compound  space group  system  theory  remark  result  experiment
Co-Fe compound CoFe  P2/c  -  GGA-PBEsol  -  density of states within about 0.2 eV of the Fermi level 0.988 states/eV per atom; spin polarisation near the Fermi level -59.06 %; largest spin moment on one atom 2.555 μB  Fe0.5Co0.5 (alloy): ordered moment = 2.9 μB (for Fe, neutron diffraction)
ordered GaSb0.5As0.25P0.25  P-42m  -  GGA-PBEsol  -  longitudinal speed of sound in a polycrystal 4.593 km/s; transverse speed of sound in a polycrystal 2.654 km/s; elastic Debye temperature 300.8 K  -
BiSbSe3  R3m  free-standing 2D crystal, 3 layers  r²SCAN+D3(BJ)  doubtful  electron affinity 4.90 eV  -
tungsten phosphide  I4_1md  -  revTPSS  -  density of states within about 0.4 eV of the Fermi level 0.495 states/eV per atom  -
cubic BZO  -  neutral lithium in an interstitial position (Li_i), 40-atom cell, from the pure elements  GGA-PBE  doubtful  formation energy 1.59 eV  -
YAlPAs  Pmm2  tellurium-on-phosphorus substitution (Te_P), 1 in 8  GGA-PBE  doubtful: it includes the strain energy of another functional's geometry  substitution energy 0.12 eV  -
vanadium niobium oxide (VNbO4)  Imm2  (100) surface, 5.9 Å film  GGA-PBEsol  -  density of states within about 0.2 eV of the Fermi level 0.368 states/eV per atom; spin polarisation near the Fermi level 89.50 %; largest spin moment on one atom 1.151 μB  -
rhombohedral aluminium carbide  -  -  SevenNet-l3i5 (machine-learned potential)  -  volume 11.7 Å³/atom  volume = 11.42 Å³/atom (diffraction)
rock-salt zinc(II) oxide(001) surface  -  19.2 Å film  GLLB-SC  -  calculated band gap 2.23 eV  bulk ZnO (P63mc): band gap = 3.2 eV (bulk)
hafnium monocarbide  -  (110) thin film, about 10 Å thick, with Ti for the outermost Hf  GGA-PBEsol  -  density of states within about 0.2 eV of the Fermi level 0.312 states/eV per atom  -
ordered Zr0.25Ti0.75Si2  Amm2  neutral titanium vacancy defect (Vac_Ti) (site 2 of 2), 36-atom cell, from the pure elements  vdW-DF-C09  doubtful: it includes the strain energy of another functional's geometry  formation energy 3.13 eV  -
Sn2Si2CGe3  Pm  antimony-on-tin substitution (Sb_Sn) (next to 2 C), 12.5% Sb  GGA-PBEsol  -  density of states within about 0.4 eV of the Fermi level 0.120 states/eV per atom  -
ordered W0.25Mo0.75S2  Cm  free-standing 2D crystal, 1 layer  DFT-LDA  -  calculated band gap 1.68 eV  -
magnesium mercury zinc telluride (MgHgZnTe3)  Imm2  (100) surface, 6.7 Å film  GGA-PBEsol  -  mean distance to the nearest neighbour 2.688 Å; distance between the film's outermost nuclei 5.085 Å; shortest distance between two atoms 2.596 Å  -
NiAl  R-3m  (10-10) surface, 6.3 Å film  EAM (force field)  -  surface energy 1.71 J/m2  -
ordered Mg0.2Zn0.8O  R-3m  neutral oxygen vacancy defect (Vac_O) (site 1 of 3), 40-atom cell, from the pure elements  MACE-MPA-0+D3(BJ) (machine-learned potential)  -  formation energy 5.86 eV  -